Calculated properties

* hexagonal Fe₃Sn, ε_biax = +1% in the (0001) plane: PET-OMat-S (machine-learned potential) mean atomic volume 14 A^3/atom [lab value: unstrained Fe3Sn (P63/mmc): volume 13.98 Å³/atom (diffraction)]
* PbSnSTe in Pmmn, +2.4% uniaxial strain along [001], other dimensions held: GGA-PBE (remark: doubtful) maximum distance from S to its first-shell neighbors 3.159 Å